DFT results

GW (G0W0@r²SCAN) run on LiN3 [R-3m], (11-20) surface, 6.5 Å film (remark: doubtful) finished: calculated band gap = 8.33 eV
HSEsol run on W8Nb2Ta [C2/m, no. 12] finished: calculated band gap = 0.00 eV
HSE06 run on CaIrO3-type magnesium metagermanate finished: calculated band gap = 4.80 eV; vs measured: MgGeO3 (Pbca): optical gap = 5.68 eV (polycrystal, 295 K, diffuse reflectance)
r²SCAN+SOC run on V3W3Mo2 [Immm] finished: calculated band gap = 0.00 eV
HSE12+SOC run on Pb3CdS4 [Imm2] finished: calculated band gap = 1.29 eV
PBEsol+D3(BJ) run on BaAl2S4 [I422], (100) surface, 15.3 Å film finished: calculated band gap = 3.40 eV; vs measured: bulk BaAl2S4 (cubic, Pa-3): band gap = 4.1 eV
PBEsol run on LuLi2KSb2 [P-3m1, no. 164] finished: calculated band gap = 0.52 eV
HSE06 run on La2YNi2B2N3 [I4/mmm], (100) surface, 7.3 Å film finished: calculated band gap = 0.00 eV